Calculations on Rb2Mn2C12O12·2H2O [P2_1/c] with DFT-HSE06 yield a computed bandgap energy of 3.39 eV.

With DFT-HSE06, we obtain for Na3Y2MnSe6 [C2/m] a computed bandgap energy of 0.19 eV.

Calculations on apatite-type Pb5V3O12Cl with DFT-HSE06 yield a computed bandgap energy of 3.89 eV. In experiments on Pb5V3O12Cl (P63/m), the band gap is 2.99 eV (powder, diffuse reflectance).

With DFT-HSE06, we obtain for Ba5Sb2O10 [Cmc21] a computed bandgap energy of 4.36 eV.